Simulation summary

With VASP (PBEsol), we obtain for Nb-doped (10^20.43 cm⁻³) MoS₂ alloyed with 45% WS₂ and grown at 1100 °C with an anion share of 0.8 a base-10 logarithm of the hole concentration per cm³ of 20.43, a log₁₀ of the solubility C_sol in cm⁻³ of 20.94 and a supersaturation Δμ of -0.383 eV.

With PBE, we obtain for NaAuGe in Imm2 a cell volume per atom of 21 Å³/atom. When it is measured, the volume is 20.09 Å³/atom (diffraction).